DFT results

r2SCAN+D3(BJ) gives Sn3TiSSe7 (space group Pm, No. 6) a cell parameter a of 6.537 angstrom, a lattice parameter b of 3.747 angstrom and a unit-cell edge length c of 12.24 angstrom. MS0 gives Sr2BaNa3AsSb2 (space group Amm2, No. 38) an average electron effective mass of 0.31 mₑ. PET-OMat-S (machine-learned potential) predicts that Ga3Co2V (space group P4/mmm, No. 123) has a lowest Γ-point phonon frequency excluding acoustic modes (imaginary reported as negative) of 105.7 1/cm. PBEsol predicts that Pt3Nb2 (space group Immm, No. 71) has a lowest Γ-point phonon frequency excluding acoustic modes (imaginary reported as negative) of 85.74 1/cm. rev-vdW-DF2 gives BaBi2O4 (space group C2/m) (remark: doubtful) a harmonic mean of the directional hole effective masses of 1.515 mₑ. r2SCAN gives the PdCsTe(010) surface (space group C2/m, No. 12) (6.9 Å thick layer) a specific surface energy of 0.57 J/m^2. vdW-DF3-opt2 gives a sheet of ScTeI (space group P3m1) (4 layers) (remark: doubtful) an IP of 4.01 eV. r2SCAN predicts that RhCrTi2 (space group P4/mmm, No. 123) has a volume per atom of 14.1 Å³/atom. r2SCAN+SOC gives Cl substituting for Se (next to 2 Cu and 2 Rh) in Cu2RhSe4 (space group P2/m) (1 in 16) a N(E) within ~0.4 eV of E_F of 0.426 states/eV per atom. HSE06 gives a neutral Al-on-Ti antisite in TiAl7 (space group Fm-3m) (32-atom cell) a N(E) within ~0.4 eV of E_F of 0.461 states/eV per atom. PBEsol predicts that NiCo5Ru (space group R3m, No. 160) has a N(E) within ~0.2 eV of E_F of 1.225 states/eV per atom, a spin polarization P close to the Fermi level of -49.45 % and a largest atomic spin magnetic moment of 1.706 Bohr magnetons. LDA gives the Ba2P(001) surface (space group Fd-3m, No. 227) (13.1 Å thick layer) (remark: doubtful: it includes the strain energy of another functional's geometry) a specific surface energy of 0.35 J/m^2. r2SCAN gives the neutral Ge vacancy in In2Ag2GeSe6 (space group Cc, No. 9) (44 atoms/cell) a calculated widest band gap in the vicinity of the Fermi level of 0.660 eV and a calculated HOMO-LUMO energy gap ΔE_HL of 0.660 eV. In experiments on undoped In2Ag2GeSe6 (Cc), the band gap is 1.55 eV (300 K, optical absorption edge). r2SCAN+D3(BJ)+SOC gives a Te dopant on an As site (next to 3 Ga and 1 In) in GaIn3PAs3 (space group P3m1, No. 156) (site fraction 1/12) (remark: doubtful: it includes the strain energy of another functional's geometry) a ΔE_sub of 0.62 eV. PET-MAD-S 1.6 (machine-learned potential) predicts that Cu3Au2 (space group R-3m, No. 166) has a Voigt–Reuss–Hill shear modulus of 34.04 GPa, a Young's modulus (Voigt–Reuss–Hill average) of 93.18 GPa, a second-order elastic constant C11 of 170.8 GPa, a second-order elastic constant C12 of 95.74 GPa, a second-order elastic constant C13 of 79.75 GPa and a second-order elastic constant C33 of 212.6 GPa. PET-MAD-S 1.6 (machine-learned potential) predicts that the (001) surface of AuCu3In (space group Imma) (12.7 Å film) has a specific surface energy of 1.24 J/m^2. SevenNet-0 (machine-learned potential) gives a neutral Al-on-C antisite defect (next to 6 Nb) in Al2Nb5TiC4 (space group P-3m1, No. 164) (pure-element reservoirs, 48-atom supercell) a formation enthalpy of 4.34 eV. HSE06 predicts that a Ti dopant on a Ta site in Ga3IrTa2 (space group P63/mmc, No. 194) (site fraction 1/12) has a N(E) within ~0.4 eV of E_F of 0.411 states/eV per atom. r2SCAN predicts that a neutral Y-on-Ag antisite defect in Ag6Y2Ca (space group P6/mmm, No. 191) (27 atoms/cell) has a N(E) within ~0.4 eV of E_F of 0.610 states/eV per atom. r2SCAN predicts that a Mn dopant on a Fe site in AlFeRu2 (space group R-3m, No. 166) (site fraction 1/8) has a N(E) within ~0.4 eV of E_F of 0.544 states/eV per atom, a spin polarization P close to the Fermi level of -1.62 %, a net μ_spin per cell of 0.924 Bohr magnetons and a largest atomic spin magnetic moment of 3.107 Bohr magnetons. PBEsol gives a Pb dopant on an Ag site in Ag2SiTe3 (space group Cm, No. 8) (site fraction 1/12) a ΔE_sub of 0.43 eV. r2SCAN gives a Sn dopant on an Al site in AlNaRb2H6 (space group Fm-3m, No. 225) (site fraction 1/4) a cell parameter a of 8.418 angstrom, an average distance from the dopant site to its 6 nearest neighbors of 1.956 angstrom and a volume change per atom of 5.329 %. LDA gives Zn2Al3 (space group P-3m1) a N(E) within ~0.4 eV of E_F of 0.362 states/eV per atom. PBEsol gives the Ni2SnSe3(0001) surface (space group P-3m1, No. 164) (15.2 Å thick layer) a specific surface energy of 0.32 J/m^2.